DFT results

Formula, Space group, System, Method, Remark, Calculated band-gap energy [eV], lab value
MgZr2Pt4Zn, "R-3m, rhombohedral", -, MS-PBEl, -, 0.0, -
LuCu6O8, Fm-3m, -, HSE06 hybrid DFT, -, 0.0, -
Co2PdSiO4, "Fmm2, orthorhombic", (001) in-plane biaxial strain of -3%, HSE06 hybrid DFT, -, 1.5, -
Cu2AlBS4, Aem2, -, DSH, -, 2.4, -
VCo5Ga6, Immm, +3% biaxial strain in the (010) plane, r2SCAN meta-GGA, -, 0.0, -
Co3AsO8, R-3m, -, PBEsol+DMFT, -, 0.0, -
C6H4ClN3, P-1, at 0.5 GPa, rVV10, -, 2.7, -
Ti2Mn2Ir2AlGe, "P-4m2, tetragonal", -, HSE06 hybrid DFT, -, 0.0, -
TiSe2, R-3m, +2.4% biaxial strain in the (0001) plane, HSE06+D3(BJ), doubtful, 0.3, "unstrained TiSe2 (1T, normal state (1x1x1), P-3m1): band gap = 0.08 eV (300 K, ARPES)"
NaInP, "P-1, triclinic", -, TPSSh, -, 0.7, -
Hf5Ir, C2/m, -, OFR2, -, 0.0, -
PrScSb, "I4/mmm, tetragonal", -, r²SCAN+SOC, -, 0.0, -
ordered Hf0.125Ti0.875O2, "P1, triclinic", "uniaxial [001] strain of +2%, laterally clamped", HSE06 hybrid DFT, -, 3.9, -
Hg2Zn2STe3, "Pmmm, orthorhombic", -, HSE06 hybrid DFT, -, 0.0, -
Mg4ZnCdO6, "C2, monoclinic", -, PBEsol+D3(BJ), -, 2.0, -
Ti5SnGa2O2, Amm2, -, HSE12s, -, 0.0, -